PBEsol run on Cs4GeP4Se12 [Pca2_1, #29] (remark: it relaxed far from the starting structure) finished: volume = 31.9 Å³ per atom; vs experiment: volume = 32.01 Å³/atom (293 K, diffraction)